DFT results

| compound | space group | case | measured | functional | result |
|---|---|---|---|---|---|
| WTaN2 | Pmm2, no. 25 | - | - | DFT-PBE | lattice parameter along the a axis 2.893 Å; b 2.917 Å; length of lattice vector c 5.045 Å; volumetric mass density 15.32 g/cm³; mean nearest-neighbor separation 2.217 Å; mean nearest-neighbour (NN) distance of nitrogen for a coordination number of 6 2.219 Å |
| SnSiGe2 | Pmm2, no. 25 | As_Ge center (site 4 of 6), 8.33% As | - | DFT-r2SCAN | lattice parameter along the a axis 4.145 Å; b 4.172 Å; length of lattice vector c 17.47 Å; average distance from the dopant site to its 4 nearest neighbors 2.524 Å; volumetric strain based on volume per atom 0.955 % |
| CuPt-ordered Ga2AsSb | R3m, no. 160 | Ge_As center, 1 in 7 | - | DFT-PBEsol | lattice parameter along the a axis 4.152 Å; length of lattice vector c 20.56 Å; average distance from the dopant site to its 4 nearest neighbors 2.452 Å; volumetric strain based on volume per atom -0.288 % |
| Sn2In3Ag3 | P3m1, no. 156 | Pb_In center (next to 9 In and 3 Sn), 1 in 12 | - | DFT (LDA) | lattice parameter along the a axis 3.228 Å; length of lattice vector c 19.22 Å; average distance from the dopant site to its 12 nearest neighbors 3.319 Å; volumetric strain based on volume per atom 1.050 % |
| Zn2TiO4 | P4322 | Au substituting for Zn (6-fold site), 1 in 8 | - | DFT-r2SCAN | lattice parameter along the a axis 6.029 Å; length of lattice vector c 8.570 Å; average distance from the dopant site to its 6 nearest neighbors 2.311 Å; volumetric strain based on volume per atom 2.676 % |
| B1 zinc(II) oxide | - | - | a = 4.28 Å (powder, energy-dispersive synchrotron X-ray diffraction), density 6.91 g/cm³ (rock salt) | DFT-PBEsol | lattice parameter along the a axis 4.265 Å; volumetric mass density 6.967 g/cm³; mean nearest-neighbor separation 2.132 Å; mean nearest-neighbour (NN) distance of zinc for a coordination number of 6 2.132 Å |
| In2GaN3 | P3m1 | Hg substituting for Ga (site 1 of 2), 1 in 6 | - | DFT (LDA) | lattice parameter along the a axis 3.415 Å; length of lattice vector c 16.64 Å; average distance from the dopant site to its 4 nearest neighbors 2.292 Å; volumetric strain based on volume per atom 1.844 % |
| Hf3TiN4 | R-3m | C substituting for N (next to 6 Hf), 6.25% C | - | DFT-PBE | lattice parameter along the a axis 3.181 Å; length of lattice vector c 30.90 Å; average distance from the dopant site to its 6 nearest neighbors 2.255 Å; volumetric strain based on volume per atom 0.488 % |
| RuWO4 | Cmmm, no. 65 | N_O center (next to 2 Ru and 1 W), under -2% of biaxial strain in the (010) plane ({110} on the underlying tetragonal axes), 6.25% N | - | DFT-PBE | lattice parameter along the a axis 6.681 Å; b 6.961 Å; length of lattice vector c 2.774 Å; average distance from the dopant site to its 3 nearest neighbors 1.909 Å; volumetric strain based on volume per atom -0.036 % |
| Ti5Hf3Si8 | Pm, no. 6 | - | - | DFT-PBEsol | lattice parameter along the a axis 8.305 Å; b 3.672 Å; length of lattice vector c 8.340 Å; angle between the a and c axes of the conventional cell 105.0 deg |
| half-Heusler BiNiLu | - | Au_Ni center, 12.5% Au | - | DFT-PBEsol | lattice parameter along the a axis 6.365 Å; average distance from the dopant site to its 8 nearest neighbors 2.855 Å; volumetric strain based on volume per atom 2.605 % |
| Al3ScN4 | Pm, no. 6 | Si_N center (site 2 of 4), 25% Si | - | DFT-PBEsol | lattice parameter along the a axis 5.805 Å; b 3.174 Å; length of lattice vector c 5.892 Å; average distance from the dopant site to its 4 nearest neighbors 2.434 Å; volumetric strain based on volume per atom 18.96 % |